Simulation summary

Formula & Symmetry & System & Theory & Unit cell dimension a [Å] & c-axis length [Å] & Calculated density [g/cm3] & avg. NN distance r$_{NN}$ [Å] & min. O–1NN distance [Å] & Longest O–neighbour distance in the first coordination sphere [Å] & lab value \\
\hline
perovskite mercury titanate & R$\bar{3}$c & [1$\bar{1}$00] axis strained uniaxially by -1% & GGA-PBEsol & 5.340 & 13.68 & 8.686 & 2.022 & 1.967 & 1.979 & unstrained HgTiO3 (R-3c): a = 5.378, c = 13.604 Å (X-ray diffraction) \\